First-principles data

In₂SbP [P4mm] by DFT (LDA) => average vF 5.180 10⁵ m/s
YLuSi₂O₇ [C2], +1.6% [001] uniaxial strain, lateral dimensions fixed by HSE06@PBE => calculated direct band gap 6.610 eV
Sn₂GeSiS₈ [Cmm2] by MACE-MPA-0 (machine-learned potential) => formation enthalpy -0.15 eV/atom
TiVO₄ [Cmmm], +0.5% equibiaxial strain in (010) by DFT-PBEsol => cell length a 6.472 angstrom, b-axis lattice constant 6.488 angstrom, c 2.889 angstrom, crystal density 4.456 g cm⁻³, average distance from each atom to its closest neighbor 1.924 angstrom, shortest Ti–neighbor distance in the first coordination shell 1.936 angstrom
AlB₃N₄ [R3m], 1.5 GPa by DFT-PBE => average electron effective mass 0.46 m0
WMoSi₄ [C2/m] by BLYP => formation enthalpy -0.05 eV/atom
GaAl₄P₅ [R3m] by r2SCAN+D3(BJ) (remark: without LO-TO splitting) => highest Γ-point phonon frequency 488 cm⁻¹
CoGaAl [F4̄3m] by SevenNet-l3i5 (machine-learned potential) (remark: without LO-TO splitting) => highest Γ-point phonon frequency 259 cm⁻¹
Ga₂ScInO₆ [R3], -1% equibiaxial strain in (0001) by rev-vdW-DF2 => calculated electronic band gap 2.99 eV
W4S5Se3 [Cm], Cm order with 35% unlike pairs by GLLB-SC => calculated direct band gap 1.395 eV
Ca₂BiNbO₆ [Amm2], in the Sr₂BiNbO₆ lattice by r2SCAN+rVV10 (remark: doubtful) => average electron effective mass 1.35 m0
Cs3K3CoO4 [P63mc] by PBE+U => formation enthalpy -1.19 eV/atom
ZnSnSe₂ [Pm] by DFT-PBEsol (remark: doubtful: the gap is so narrow that the bands may be crossed or inverted) => calculated direct band gap 1.078 eV
FeBr₃ [R3̄], -1.2% equibiaxial strain in (0001) by rVV10 => maximum local spin moment 3.592 μB, strain energy per atom 1.354 meV/atom, average in-plane stress (tensile positive) -0.684 GPa; vs observed: unstrained FeBr3 (R-3): ordered moment = 4.9 μB (single crystal, for Fe, 4.8 K, single-crystal neutron diffraction)
MnSnO3 [R3c] by RPBE+U => net magnetic moment μ 0.00 μ_B/atom
KNbO₃ [Pm3̄m], -1.5% equibiaxial strain in (110) by DFT-PBEsol => strain energy per atom 6.891 meV/atom, average in-plane stress (tensile positive) -5.987 GPa
CdZnO₂ [R3m], (101̄0) biaxial strain, ε∥ = +3%, ε⊥ = 0 by DFT-PBE => lowest optical phonon frequency at Γ (imaginary shown as negative) 70.45 cm⁻¹
Li₂TaSbO₆ [R3] by mBJ => mh* (harmonic average over directions) 2.442 m0
B2 NiAl [Pm-3m], -1.6% biaxial strain in the (111) plane by PET-OMat-S (machine-learned potential) => volume per atom 11.7 Å^3/atom; vs observed: unstrained NiAl (Pm-3m): volume = 11.96 Å³/atom (diffraction)
fluorite TiO₂ [Fm3̄m] by DFT-PBEsol => bulk modulus B0 270 GPa; vs observed: TiO2 (tetragonal): bulk modulus = 206 GPa (polycrystal, 293 K)
SnSi₃Ge₄ [P3m1], +1.2% equibiaxial strain in (0001) by DFT-PBE => strain energy per atom 3.240 meV/atom, average in-plane stress (tensile positive) 1.839 GPa
rock-salt WN by DFT-PBEsol => calculated electronic band gap 0.00 eV
TiTaW₂Mo₄ [P4/mmm], +1.5% equibiaxial strain in (001) by DFT (LDA) => mean density of states in a window of roughly ±0.2 eV centred on EF 0.568 states/eV per atom, strain energy per atom 10.68 meV/atom, average in-plane stress (tensile positive) 7.612 GPa
ZrSi₃C₄ [P3m1] by DFT-PBEsol => average electron effective mass 0.23 m0
WP [P63/mmc], at 2.5 GPa, started as wurtzite by DFT-PBEsol => volume per atom 17.3 Å^3/atom; vs observed: WP (Pnma) at ambient pressure: volume = 14.39 Å³/atom (diffraction)
In₄Se₃S [P3m1] by PBEsol+D3 => mh* (harmonic average over directions) 0.139 m0
BaB₆ [Pm3̄m] by revPBE+D3(BJ) (remark: without LO-TO splitting) => highest Γ-point phonon frequency 1162 cm⁻¹
In₂Al₂AsPSb₂ [Pmm2], -3% uniaxial deformation along [100] by DFT-PBE => calculated electronic band gap 0.00 eV
CdCl2, sheet by HSE06@PBE => CBM depth below vacuum 3.66 eV
CsRbO [F4̄3m], -1% equibiaxial strain in (001) by DFT-r2SCAN => calculated electronic band gap 1.95 eV
Sr₂Fe₂OS₂F₂ [I4/mmm], FM spin arrangement by LAK => mean density of states in a window of roughly ±0.2 eV centred on EF 0.212 states/eV per atom, DOS spin polarization near EF -100 %, maximum local spin moment 3.578 μB; vs observed: Sr2Fe2OS2F2 (I4/mmm): ordered moment = 3.3 μB (for Fe, 12 K, neutron powder diffraction)
ZrGe₂O₆ [C222] by DFT-PBE (remark: doubtful: it includes the strain energy of another functional's geometry) => formation enthalpy -2.09 eV/atom